Calculations on SnGeSi2O8 (space group Imm2) with SevenNet-l3i5 (machine-learned potential) yield a formation energy of -2.0 eV per atom. With LDA, we obtain for orthorhombic As2Ga2InSb (space group #44) a formation energy of -0.2 eV per atom. With r2SCAN+rVV10, we obtain for cubic Al2NbTi (space group #225) a formation energy of -0.2 eV per atom. With r2SCAN+rVV10, we obtain for monoclinic CGeLi4O6 (space group #5) a formation energy of -2.0 eV per atom. Calculations on monoclinic ordered Ga0.5Al0.5As (space group #8) (Cm order) with PBE+D3(BJ) (remark: doubtful: it includes the strain energy of another functional's geometry) yield a formation energy of -0.3 eV per atom. Calculations on cubic perovskite O3PbSn (space group #221) with r²SCAN yield a formation energy of -1.5 eV per atom. Calculations on rhombohedral ordered MgGe0.5Si0.5O3 (space group #146) with r²SCAN (remark: doubtful: it includes the strain energy of another functional's geometry) yield a formation energy of -2.7 eV per atom. Calculations on TaNbO4 (space group P21/c) with MACE-MPA-0 (machine-learned potential) yield a formation energy of -2.7 eV per atom. Calculations on Hf5Ti3N8 (space group C2/m) with MS2 (remark: doubtful: it includes the strain energy of another functional's geometry) yield a formation energy of -1.8 eV per atom. Calculations on Mn2BiCl (space group P-6m2) with r²SCAN (remark: doubtful: it includes the strain energy of another functional's geometry) yield a formation energy of -0.3 eV per atom. Calculations on CsCl-type AuMn with r²SCAN (remark: doubtful: it includes the strain energy of another functional's geometry) yield a formation energy of -0.3 eV per atom. With GGA-PBE, we obtain for orthorhombic Ni3Pr6Sn14 (space group #25) a formation energy of -0.6 eV per atom. Measurements on KNbO3 (Amm2) find a formation enthalpy of -1336 kJ/mol (orthorhombic perovskite, powder, 298 K, oxide melt solution calorimetry with thermochemical cycle). Calculations on orthorhombic perovskite KNbO3 with GGA-PBEsol yield a formation energy of -2.6 eV per atom. Calculations on κ-AlCCo3 with GGA-PBEsol yield a formation energy of -0.3 eV per atom. Measurements on Co2SiO4 (orthorhombic, Pnma) find a formation enthalpy of -1411 kJ/mol. Calculations on Co2SiO4 (space group Fd-3m) with GGA-PBEsol yield a formation energy of -1.5 eV per atom. Calculations on NbAlCoNi (space group Pmmm) with GGA-PBEsol yield a formation energy of -0.3 eV per atom. Calculations on monoclinic GeNi3PdSi3 (space group #6) with GGA-PBEsol (remark: doubtful: it includes the strain energy of another functional's geometry) yield a formation energy of -0.5 eV per atom. Experimentally, Bi2O2Se (I4/mmm) has a formation enthalpy of -438 kJ/mol (give or take 0.035, at 298 K, from decomposition pressures). With LDA, we obtain for tetragonal Bi2O2Se (space group #139) a formation energy of -1.2 eV per atom. With PBE+D2, we obtain for hexagonal Co4ScSi (space group #187) (remark: doubtful: it includes the strain energy of another functional's geometry) a formation energy of -0.3 eV per atom. With LDA, we obtain for a two-dimensional (2D) nanosheet of SeTeTi (remark: doubtful: it includes the strain energy of another functional's geometry) a formation energy of -0.7 eV per atom. With GGA-PBE, we obtain for hexagonal AlLa2O6Sc (space group #187) a formation energy of -3.3 eV per atom. With PBE+U, we obtain for rhombohedral O6SbV3 (space group #146) a formation energy of -2.2 eV per atom. With GGA-PBEsol, we obtain for Pb2TiReO6 (space group Fm-3m) a formation energy of -1.8 eV per atom. With revPBE+D3(BJ), we obtain for trigonal ordered InSe0.25S0.75 (space group #164) (P-3m1 order with 0% unlike pairs) (remark: doubtful: it includes the strain energy of another functional's geometry) a formation energy of -0.6 eV per atom.